With r2SCAN, we obtain for Nb₂WCN₂(010) (No. 38) (film 8.8 angstroms in thickness) a work function of 4.26 eV.
With PBEsol, we obtain for the (112̄0) face of titanium aluminide (TiAl) (No. 187) (film 8.5 angstroms in thickness) a work function of 3.44 eV.
Calculations on a thin (001)-oriented layer of ordered W₀.₅Mo₀.₅ (approximately 9 Å thick, {110} in cubic notation, with niobium replacing the outermost molybdenum) with PBE yield a work function of 4.62 eV.
Calculations on ordered RuGe₀.₅Si₀.₅(100) (No. 4) (film 4.8 angstroms in thickness) with PBEsol yield a work function of 4.61 eV.
With PBE, we obtain for ZrPtSi₂(010) (No. 26) (film 20.8 angstroms in thickness) a work function of 3.01 eV.
With PBEsol, we obtain for PbSnSe₂(112̄0) (No. 166) (film 6.4 angstroms in thickness) a work function of 4.18 eV.
With PBEsol, we obtain for a thin (110)-oriented layer of niobium carbide (NbC) (thickness of about 13 Å, with substitution of the outermost Nb by V) a work function of 4.34 eV.
Calculations on P substituting for Se (next to 2 Mo and 1 W) in a sheet of WMoSe4 (1 in 24) with PBEsol (remark: doubtful) yield a work function of 5.26 eV.
With vdW-DF-C09, we obtain for the (110) surface of TiMoN (I41md) (4.4 Å film) a work function of 3.38 eV.
Calculations on a nanosheet of TiSn₃Se₈ (No. 10) (layer count 1) with LDA (remark: doubtful) yield a work function of 5.99 eV.
With PBE, we obtain for the (11-20) surface of nickeline (NiAs) (P63/mmc) (5.4 Å film) a work function of 4.83 eV.
Calculations on the (11-20) surface of NbSiC2 (R3m) (9.6 Å film) with PBE yield a work function of 3.93 eV.
Calculations on a thin (101̄0)-oriented layer of TaW₂ (approximately 8 Å thick, {211} in cubic notation, with niobium replacing the outermost tungsten) with PBEsol yield a work function of 3.65 eV.
Calculations on AuCuSn₂(101̄0) (No. 164) (film 14.7 angstroms in thickness) with RPBE yield a work function of 3.91 eV.
Experiment gives Sb (A7, R-3m) a work function of 4.56 eV (photoelectric). With PBEsol, we obtain for the (0001) surface of rhombohedral Sb (R-3m) (14.7 Å film) a work function of 4.25 eV.
Calculations on CoCuSi₄(112̄0) (No. 166) (film 7.7 angstroms in thickness) with PBE yield a work function of 4.57 eV.
With PBE, we obtain for the (100) surface of marcasite-type RuTe2 (Pnnm) (13.4 Å film) a work function of 4.49 eV.
With LDA, we obtain for a sheet of MoReS2Se2 (Cm) (1 layer) (remark: doubtful) a work function of 4.97 eV.
Calculations on a thin (110)-oriented layer of V₂CB (approximately 8 Å thick, {100} in cubic notation, with niobium replacing the outermost vanadium) with PBE yield a work function of 4.07 eV.
With PBEsol, we obtain for CsCl-type MgDy(110) (film 5.3 angstroms in thickness) a work function of 3.46 eV.
Calculations on the (010) surface of FeSb2 (Pnnm) (13.0 Å film) with PBE yield a work function of 4.67 eV.
With PBE, we obtain for W₂MoSi₆(001) (No. 21) (film 19.8 angstroms in thickness) a work function of 4.25 eV.
When C (graphene monolayer, P63/mmc) is measured, the work function is 4.4 eV (monolayer, UPS). Calculations on a nanosheet of carbon (C) (No. 166) (3 monolayers) with r2SCAN (remark: doubtful) yield a work function of 4.35 eV.
With PBE, we obtain for CrB-type nickel monoboride(001) (film 8.9 angstroms in thickness) a work function of 5.12 eV.
Calculations on a nanosheet of InCrFe₂O₄Cl₄ with PBE (remark: not the ground state; doubtful) yield a work function of 5.95 eV.
Calculations on a thin (100)-oriented layer of ordered MoSi₀.₅Ge₀.₅ (~10 Å thick) with PBE yield a work function of 4.26 eV.
Calculations on TiNiGe(100) (No. 62) (film 6.2 angstroms in thickness) with PBE yield a work function of 2.64 eV.
With PBEsol, we obtain for MgZr₂TiBi₂(100) (No. 71) (film 6.3 angstroms in thickness) a work function of 3.83 eV.
Calculations on MoRu₃(0001) (No. 194) (film 6.4 angstroms in thickness) with r2SCAN yield a work function of 4.84 eV.
Calculations on RuCo(001) (No. 10) (film 12.7 angstroms in thickness) with PW91 (remark: doubtful) yield a work function of 4.77 eV.
Calculations on ordered W₀.₆Mo₀.₄(110) (No. 139) (film 4.4 angstroms in thickness) with PBEsol yield a work function of 4.57 eV.
Calculations on the (001) face of gallium bismuthide (GaBi) (No. 129) (film 9.4 angstroms in thickness) with PBE yield a work function of 4.34 eV.